First-principles data

V₅Te₂ (I4/mmm) was studied in rVV10, where its formation energy from the elements equals -0.1 eV atom⁻¹. Within HSE06, In4Pb (P-3m1) (remark: doubtful: it includes the strain energy of another functional's geometry) is found to have a formation energy from the elements of 0.0 eV atom⁻¹. Measurements on In0.8Pb0.2 (alloy, I4/mmm) find a formation enthalpy of 0.7949 kJ/mol (315 K, liquid tin solution calorimetry).